First-principles data

RbTl2ReF8 (P2/m)
functional: HSE06
calculated band gap: 1.81 eV

scheelite-type calcium molybdenum oxide
functional: HSE06
calculated band gap: 4.88 eV
lab value: band gap 4.5 eV (tetragonal scheelite, single crystal, optical absorption)

K2CrVN4 (I-4)
functional: HSE06
calculated band gap: 0.00 eV

SrGdAl3O7 (Cmm2)
functional: r2SCAN
calculated band gap: 4.81 eV